Computed values

Crystal	Symmetry	Theory	Volume [Å³/atom]	lab value
BaTeO3	P21/m	PBEsol+D3(BJ)	17	volume 18.76 Å³/atom (diffraction)